Computed values

According to GW (G0W0 from PBE), Al1 As1 In2 P2 (P3m1) (+3% biaxial strain in the (0001) plane) has a computed band gap of 0.89 eV. According to PBEsol, Cd1 Zn1 (Pm-3m) (at 1 GPa) has a computed band gap of 0.00 eV. According to PBE0, As2 Ga3 P1 (I-4m2) has a computed band gap of 2.03 eV. At the PBEsol level, Au4 In3 Sn1 (Pmm2) (-3% biaxial strain in the (010) plane) shows a computed band gap of 0.00 eV. At the PBE0@PBE level, caesium lead bromide (I4/mcm) shows a computed band gap of 2.74 eV. According to SCAN, CrSSe (P3m1) (-4.5% biaxial strain in the (0001) plane) has a computed band gap of 0.00 eV. At the optB88-vdW level, I1 P1 Pb1 Sr1 (R3m) shows a computed band gap of 1.56 eV. According to WC, Ba2 O6 Ti1 Zr1 (P4/mmm) has a computed band gap of 1.75 eV. As measured, Ba2 O6 Ti1 Zr1 (alloy, Pm-3m) has a band gap of 3.3 eV (diffuse reflectance).